{"compound": "CsMnP", "space_group": "P4/nmm, no. 129", "experimental value": "ordered moment = 3.55 μB (powder, for Mn, 5 K, neutron diffraction)", "method": "r2SCAN+rVV10", "largest atom-resolved magnetic moment [μ_B]": 3.88, "μ_0M_s [T]": 0.00, "magnetic energy difference ΔE = E_other − E_FM (lowest-energy other order) [meV per magnetic atom]": -465}
{"compound": "Ca2V3O8", "space_group": "C2/m, no. 12", "method": "r2SCAN+U", "remark": "the magnetic order is undecided", "largest atom-resolved magnetic moment [μ_B]": 0.81, "μ_0M_s [T]": 0.22, "magnetic energy difference ΔE = E_other − E_FM (lowest-energy other order) [meV per magnetic atom]": 0.0}
{"compound": "HfSnS2", "space_group": "P63/mmc", "method": "r2SCAN+rVV10", "remark": "the magnetic order is undecided", "largest atom-resolved magnetic moment [μ_B]": 0.23, "μ_0M_s [T]": 0.08, "absolute spin polarisation at the Fermi level [%]": 48, "magnetic energy difference ΔE = E_other − E_FM (lowest-energy other order) [meV per magnetic atom]": 3}
{"compound": "Li2LaY2Ga", "space_group": "P4/mmm, no. 123", "method": "DFT (r2SCAN)", "remark": "the magnetic order is undecided", "largest atom-resolved magnetic moment [μ_B]": 0.11, "μ_0M_s [T]": 0.04, "absolute spin polarisation at the Fermi level [%]": 3, "magnetic energy difference ΔE = E_other − E_FM (lowest-energy other order) [meV per magnetic atom]": 2}
{"compound": "CoTiTa2O8", "space_group": "C2/m", "method": "r2SCAN+U", "largest atom-resolved magnetic moment [μ_B]": 2.62, "μ_0M_s [T]": 0.00, "magnetic energy difference ΔE = E_other − E_FM (lowest-energy other order) [meV per magnetic atom]": -4}
{"compound": "Sr4Ta3VO12", "space_group": "R-3", "method": "DFT (r2SCAN)", "largest atom-resolved magnetic moment [μ_B]": 1.92, "μ_0M_s [T]": 0.09, "absolute spin polarisation at the Fermi level [%]": 92, "magnetic energy difference ΔE = E_other − E_FM (lowest-energy other order) [meV per magnetic atom]": 41}
{"compound": "AgPd2Al5O8(OH)2", "space_group": "P2/m", "method": "DFT (r2SCAN)", "remark": "the magnetic order is undecided", "largest atom-resolved magnetic moment [μ_B]": 0.12, "μ_0M_s [T]": 0.02, "absolute spin polarisation at the Fermi level [%]": 6, "magnetic energy difference ΔE = E_other − E_FM (lowest-energy other order) [meV per magnetic atom]": 3}
{"compound": "neptunium dodecaboride", "space_group": "Fm-3m, no. 225", "method": "DFT (r2SCAN)", "largest atom-resolved magnetic moment [μ_B]": 3.10, "μ_0M_s [T]": 0.41, "absolute spin polarisation at the Fermi level [%]": 56, "magnetic energy difference ΔE = E_other − E_FM (lowest-energy other order) [meV per magnetic atom]": 23}
{"compound": "YHg2", "space_group": "P6/mmm", "method": "DFT (r2SCAN)", "largest atom-resolved magnetic moment [μ_B]": 0.14, "μ_0M_s [T]": 0.04, "absolute spin polarisation at the Fermi level [%]": 32, "magnetic energy difference ΔE = E_other − E_FM (lowest-energy other order) [meV per magnetic atom]": 9}
{"compound": "Cu3Ta4O12", "space_group": "Im-3, no. 204", "method": "r2SCAN+U", "remark": "the magnetic order is undecided", "largest atom-resolved magnetic moment [μ_B]": 0.27, "μ_0M_s [T]": 0.05, "absolute spin polarisation at the Fermi level [%]": 100, "magnetic energy difference ΔE = E_other − E_FM (lowest-energy other order) [meV per magnetic atom]": 1}
{"compound": "Fe12GaSi3", "space_group": "R-3m", "method": "DFT (r2SCAN)", "largest atom-resolved magnetic moment [μ_B]": 2.66, "μ_0M_s [T]": 1.75, "absolute spin polarisation at the Fermi level [%]": 45, "magnetic energy difference ΔE = E_other − E_FM (lowest-energy other order) [meV per magnetic atom]": 60}
{"compound": "GaCrO3", "space_group": "R3c, no. 161", "method": "DFT (r2SCAN)", "largest atom-resolved magnetic moment [μ_B]": 2.45, "μ_0M_s [T]": 0.72, "magnetic energy difference ΔE = E_other − E_FM (lowest-energy other order) [meV per magnetic atom]": 5}
{"compound": "K3Ni2SbO6", "space_group": "C2/m, no. 12", "method": "r2SCAN+U", "largest atom-resolved magnetic moment [μ_B]": 1.71, "μ_0M_s [T]": 0.00, "magnetic energy difference ΔE = E_other − E_FM (lowest-energy other order) [meV per magnetic atom]": -1}
{"compound": "Pr8Ni4O17", "space_group": "C2, no. 5", "method": "DFT (r2SCAN)", "remark": "4f moments left out", "largest atom-resolved magnetic moment [μ_B]": 1.42, "μ_0M_s [T]": 0.00, "magnetic energy difference ΔE = E_other − E_FM (lowest-energy other order) [meV per magnetic atom]": -4}
{"compound": "YTiO3", "space_group": "Cc, no. 9", "experimental value": "YTiO3 (Pnma): ordered moment = 0.753 μB (for Ti, 2 K, neutron powder diffraction); YTiO3 (orthorhombic GdFeO3-type perovskite, Pnma): saturation moment per atom = 0.16 μB (single crystal, magnetometry)", "method": "r2SCAN+U", "remark": "the magnetic order is undecided", "largest atom-resolved magnetic moment [μ_B]": 0.66, "μ_0M_s [T]": 0.06, "magnetic energy difference ΔE = E_other − E_FM (lowest-energy other order) [meV per magnetic atom]": 0.0}
{"compound": "Rb2Tl2HgMn5Te8", "space_group": "P21212, no. 18", "method": "r2SCAN+rVV10", "remark": "the magnetic order is undecided", "largest atom-resolved magnetic moment [μ_B]": 4.29, "μ_0M_s [T]": 0.10, "magnetic energy difference ΔE = E_other − E_FM (lowest-energy other order) [meV per magnetic atom]": -218}